| compound | symmetry | case | method | remark | result | experimental value |
|---|---|---|---|---|---|---|
| 21R-silicon carbide | R3m | - | GFN1-xTB (tight binding) | - | volume 11 A^3/atom | SiC (P3m1): volume = 10.33 Å³/atom (diffraction) |
| Co3Ni | Pm-3m | - | HSE06 hybrid DFT | - | DOS within ~0.2 eV of EF 0.409 states/eV per atom; spin polarisation of the electronic states near the Fermi level -36.76 %; maximum atom-resolved spin moment 2.079 Bohr magnetons | - |
| Sc2IrAg | Fm-3m | at the lattice parameters of Sc2IrCu | HISS | - | theoretical bandgap 0.0 eV | - |
| RbAgInF6 | C2 | - | DFT (PBEsol) | - | lowest q = 0 optical phonon frequency ν_opt (minus sign if imaginary) 59.73 cm-1 | - |
| Sr3In4O9 | R32 | - | MGGAC | doubtful | mh* (harmonic average over directions) 1.962 m0 | - |
| Cd2Sn3O8 | C2/m | - | vdW-DF3-opt2 | - | volume 14 A^3/atom | - |
| Cd3Zn3S2Te4 | Cm | biaxially strained by +1.5% in the (001) plane | DFT (PBEsol) | - | volume 28 A^3/atom | - |
| HfMoSi2C4 | P3m1 | biaxially strained by +1% in the (0001) plane | DFT (PBEsol) | - | volume 12 A^3/atom | - |